Computed values

Task: estimate the GW (G₀W₀@PBE) result for sphalerite zinc(II) selenide.
Answer: calculated direct band gap 2.365 eV
In experiments on it, the band gap is 2.71 eV (298 K).

Q: What does DFT-PBEsol give for B6O (space group R-3m) (-1% biaxial strain in the (0001) plane)?
A: The calculated direct band gap is 1.861 eV.

Task: estimate the GW (G₀W₀@PBEsol) result for c-boron nitride ((111) biaxial strain, ε = -1%).
Answer: calculated direct band gap 10.90 eV
When BN (hexagonal (layered), P63/mmc) is measured, the smallest direct gap is 6.42 eV (film, 300 K, photocurrent excitation spectroscopy).

Q: What does DFT-HSE06 give for antifluorite disodium sulfide (space group No. 225)?
A: The calculated direct band gap is 3.550 eV.

Task: estimate the HSE06@PBE result for MgZnO2 (space group No. 156) ((0001) biaxial strain, ε = -1.5%).
Answer: calculated direct band gap 3.604 eV
As measured, MgZnO2 (alloy, P63mc) has a band gap of 4.5 eV (film).

Q: What does GW (G₀W₀@PBE) give for rock-salt magnesium selenide (space group No. 225)?
A: The calculated direct band gap is 3.888 eV.
Experiment gives MgSe (zinc blende, F-43m) a band gap of 4.05 eV (300 K).

Q: What does DFT-PBEsol give for CuAu-ordered GaAlN2 (space group No. 115) ((001) biaxial strain, ε = +2.4%)?
A: The calculated direct band gap is 2.708 eV.

Task: estimate the DFT-PBEsol result for MgCdTe2 (space group No. 160).
Answer: calculated direct band gap 1.276 eV

Task: estimate the DFT-PBE result for 2H-elemental silicon.
Answer: calculated direct band gap 0.977 eV
Experimentally, Si (Fd-3m) has a smallest direct gap of 3.43 eV (0 K, at zone centre).

Task: estimate the r²SCAN+D3(BJ) result for 1T-SnSSe.
Answer: calculated direct band gap 1.790 eV

Task: estimate the GW (G₀W₀@PBE) result for antifluorite disodium selenide.
Answer: calculated direct band gap 3.629 eV

Task: estimate the DFT-PBEsol result for scheelite-type barium tungsten oxide (space group No. 88).
Answer: calculated direct band gap 4.652 eV

Q: What does DFT-r2SCAN give for TlMgBi (space group P4/nmm) (on the lattice of KMgBi) (remark: doubtful: the gap is so narrow that the bands may be crossed or inverted)?
A: The calculated direct band gap is 1.012 eV.

Q: What does HSE06@PBE give for MgCdSe2 (space group No. 160) (lattice parameters set to MgZnSe2 values)?
A: The calculated direct band gap is 2.521 eV.

Task: estimate the HSE06@PBE result for AlB2N2P (space group No. 119) ((001) biaxial strain, ε = +1.2%).
Answer: calculated direct band gap 2.218 eV

Q: What does DFT-HSE06 give for cuprite dicopper oxide?
A: The calculated direct band gap is 1.763 eV.
Measurements on it find a band gap of 2.17 eV (cuprite).